Calculated properties

r2SCAN meta-GGA predicts that BaMgF₄ (#63) (uniaxially strained by +3% along [010]) has a computed lowest direct band-gap energy E_dir of 8.035 eV. As measured, unstrained BaMgF4 (Cmc21) has an optical gap of 9.5 eV (absorption onset from transmission and excitation spectra).